Within HISS+SOC, Sc3Rh2Al in P4/mmm is found to have a calculated E_gap of 0.0 eV. FMnSe in P3m1 was studied in r²SCAN+rVV10, where its enthalpy of formation equals -1.6 eV atom⁻¹. Within r2SCAN, C2N2NiS2 in C2/m is found to have a highest spin moment of any atom of 1.462 μ_B. In the lab, it shows an ordered moment of 1.75 μB (for Ni, 1.5 K, neutron powder diffraction). In substituting for Hg in Mg3HgTe4 in P-43m (1 in 4) was studied in r²SCAN+D4 (remark: doubtful), where its total spin moment per cell equals 0.481 μ_B and its highest spin moment of any atom equals 0.107 μ_B. zirconium tin oxide (ZrSnO4) in I41/a was studied in HSE06, where its enthalpy of formation equals -2.6 eV atom⁻¹. Neutral antisite Sn on the Ni sublattice (site 1 of 4) in Cr2Ni9Sn intermetallic in P4/mmm (48-atom cell, from the pure elements) was studied in PBEsol, where its ΔEf equals 2.8 eV. A neutral W-site vacancy (site 3 of 3) in TaVW4Mo2 intermetallic in P-4m2 (32-atom cell, from the pure elements) was studied in PBEsol, where its ΔEf equals 4.0 eV. barium rhodium antimonide (Ba6RhSb2) in P31m was studied in r2SCAN, where its DOS within ~0.4 eV of EF equals 0.786 states/eV per atom. Ge-site Ag in tungsten digermanide (WGe2) in I4/mmm (1 in 18) was studied in HSE06, where its substitution energy equals 1.9 eV. ZrTiSi2Te2 in P4mm was studied in PBEsol, where its DOS within ~0.4 eV of EF equals 0.280 states/eV per atom, its Voigt–Reuss–Hill shear modulus equals 61.51 GPa, its Young's modulus (Voigt–Reuss–Hill average) equals 147.4 GPa, its elastic constant C11 equals 208.9 GPa, its elastic constant C12 equals 56.41 GPa and its elastic constant C13 equals 58.13 GPa. Within HSE06, a (100)-oriented surface of TiPt8 intermetallic in I4/mmm (16.6 Å film) is found to have a vacuum work function of 5.1 eV. A (110)-oriented surface of potassium peroxide (KO) in Cmce (7.2 Å film) was studied in r2SCAN, where its IP equals 2.5 eV.